Formula & Space group & System & measured & Method & Remark & Result \\
\hline
MnPt7Si2 & I4/mmm & - & - & r2SCAN meta-GGA & - & calculated band-gap energy 0.0 eV \\
trigonal Li2ZrF6 & - & - & - & GW (G0W0 from r2SCAN) & - & calculated band-gap energy 11.1 eV \\
F1 La1 Te1 & P4/nmm, No. 129 & - & - & MGGAC & - & average electron effective mass 0.42 m₀ \\
CoNi5Cu4 & P4/mmm & - & - & DFT (PBEsol) & doubtful: the average over energy may be far from the value at the Fermi level itself, and can even change the other way & D(E) averaged from about 0.2 eV below to about 0.2 eV above EF 1.093 states/eV per atom \\
Hf1 S2 & P6_3/mmc, No. 194 & - & Hf1 S2 (phase not stated): band gap 2.0 eV (bulk) & HSE12 & - & calculated band-gap energy 1.1 eV \\
TaRu2Al5 & I4/mmm & at 6 GPa & - & vdW-DF3-opt1 & - & D(E) averaged from about 0.2 eV below to about 0.2 eV above EF 0.629 states/eV per atom \\
Cr2 Ir1 & Fd-3m, No. 227 & +1% biaxial strain in the (001) plane, other dimensions held & - & PET-OMAD-S (machine-learned potential) & - & strain-induced change in total energy 4.588 meV/atom; avg. in-plane stress (+ = tension) 6.025 GPa \\
Hf1 Pt2 Sn1 Te8 & C2/m, No. 12 & - & - & r2SCAN+rVV10 & - & mass per unit volume 8.325 g/cc; ⟨dNN⟩ 2.795 angstrom; a-axis length 24.63 angstrom; unit cell dimension b 4.027 angstrom; lattice parameter c 7.159 angstrom; conventional unit cell angle β 106.3 deg \\
Ag2B2SSe3 & P1 & P1 order with 42% unlike pairs & - & DFT (PBEsol) & - & E_rel (reference: C2 ordering, 50% unlike pairs) 2.423 meV/atom \\
As2 Ba1 Zn2 & P-3m1, No. 164 & - & As2 Ba1 Zn2 (tetragonal ThCr2Si2-type (beta), I4/mmm): band gap 0.23 eV (ceramic, four-probe dc conductivity) & DFT-LDA & doubtful: the gap is so narrow that the bands may be crossed or inverted & calculated band-gap energy 0.1 eV \\
Al6 S1 Se5 & P3m1, No. 156 & -1.5% biaxial strain in the (0001) plane & - & HSE06+D3 & - & calculated band-gap energy 2.2 eV \\
wolframite InTaO4 & - & -3% uniaxial strain along [100] & unstrained InTaO4 (P2/c): volume 11.98 Å³/atom (diffraction) & PET-OMat-S (machine-learned potential) & - & mean atomic volume 12 Å3/atom \\
Au4Ga4TeSe7 & Pm & - & - & SevenNet-l3i5 (machine-learned potential) & - & lowest zone-center optical phonon frequency (negative if imaginary) 29.92 cm⁻¹ \\
MoSn3S2Se6 & P3m1 & - & - & vdW-DF-cx & doubtful: the average over energy may be far from the value at the Fermi level itself, and can even change the other way & D(E) averaged from about 0.4 eV below to about 0.4 eV above EF 0.322 states/eV per atom \\
Ba1 Fe1 La1 Mg2 & P4/mmm, No. 123 & +1% biaxial strain in the (001) plane & - & DFT (PBEsol) & - & D(E) averaged from about 0.2 eV below to about 0.2 eV above EF 0.933 states/eV per atom; strain-induced change in total energy 1.174 meV/atom; avg. in-plane stress (+ = tension) 0.667 GPa \\
Ac1 Cs1 Se2 & P6_3/mmc, No. 194 & - & - & DFT (PBEsol) & - & polycrystalline shear modulus in the Voigt-Reuss-Hill approximation 16.88 GPa; VRH Young's modulus 43.02 GPa; stiffness matrix element C11 56.36 GPa; stiffness matrix element C12 22.01 GPa; stiffness matrix element C13 19.80 GPa \\